[HSE06] NiBe₈Ge₃Si₄P₁₆ (space group I-4, no. 82): computed bandgap = 0.09 eV
[an optimally tuned hybrid with spin-orbit coupling] silver thioarsenate (Ag₃AsS₄) (space group Pmn2₁, no. 31): computed bandgap = 1.74 eV
[vdW-DF-cx] InSbTe3 (space group R3m): computed bandgap = 0.00 eV
[HSE06] CsNdZnTe₃ (space group Cmcm, no. 63) (remark: 4f levels left out): computed bandgap = 2.12 eV
[GW (G0W0 from r2SCAN)] brookite titanium dioxide: computed bandgap = 3.91 eV [experiment: band gap = 3.1 eV (brookite)]
[r²SCAN] Hg16Cd15MoO16Se16 (space group P1): computed bandgap = 0.00 eV
[r2SCAN+rVV10] Ho₄OsTe (space group Pnma, no. 62) (remark: 4f levels left out): computed bandgap = 0.00 eV
[r²SCAN] La₃AsS₃ (space group P2₁3, no. 198): computed bandgap = 1.39 eV
[r2SCAN+rVV10] stannum indium sulfide (In₄SnS₈) (space group R3m, no. 160): computed bandgap = 0.81 eV [experiment: In4SnS8 (cubic, Fd-3m): optical gap = 2.08 eV (powder, 298 K, diffuse reflectance Tauc plot)]
[HSE06] ordered Sn₀.₅Ge₀.₅O₂ (space group P-42₁m, no. 113): computed bandgap = 3.07 eV
[r2SCAN+rVV10] Y₃Fe₂Ru₄ (space group P-1, no. 2): computed bandgap = 0.00 eV
[DD-r2SCANH with spin-orbit coupling] Cs₃GeSe₃ (space group C2/c, no. 15): computed bandgap = 3.28 eV
[evGW0] 2H-molybdenum disulfide: computed bandgap = 1.45 eV
[HSE06] Bi24RhSb7S48 (space group P1): computed bandgap = 1.72 eV
[HSE06] ReSi₁₇N₂₄ (space group Pm, no. 6): computed bandgap = 1.94 eV
[r2SCANh] BiNb3O9 (space group P21/m): computed bandgap = 3.34 eV
[HSE06] Sr₄AlTaO₈ (space group Cmmm, no. 65): computed bandgap = 4.97 eV
[HSE06] AgAlGeSe₄ (space group I-4, no. 82): computed bandgap = 2.46 eV [experiment: AgAlGeSe4 (phase not stated): optical gap = 2.02 eV (298 K)]
[HSE06] RuGa15Ge4Sb8Te4 (space group Cm): computed bandgap = 0.31 eV
[r²SCAN] kesterite copper magnesium tin selenide: computed bandgap = 0.27 eV
[evGW0] Ag₂HgGeTe₂Se₂ (space group C2, no. 5): computed bandgap = 0.52 eV
[DD-r2SCANH with spin-orbit coupling] ordered Sb₂Se₁.₅S₁.₅ (space group Pmc2₁, no. 26): computed bandgap = 1.39 eV [experiment: Sb2Se1.5S1.5 (alloy, Pnma): band gap = 1.33 eV (nanostructure, optical absorption)]
[r²SCAN] Tm₃CdN (space group Pm-3m, no. 221) (remark: 4f levels left out): computed bandgap = 0.00 eV
[r²SCAN] SrSb₂ (space group C2/m, no. 12): computed bandgap = 0.00 eV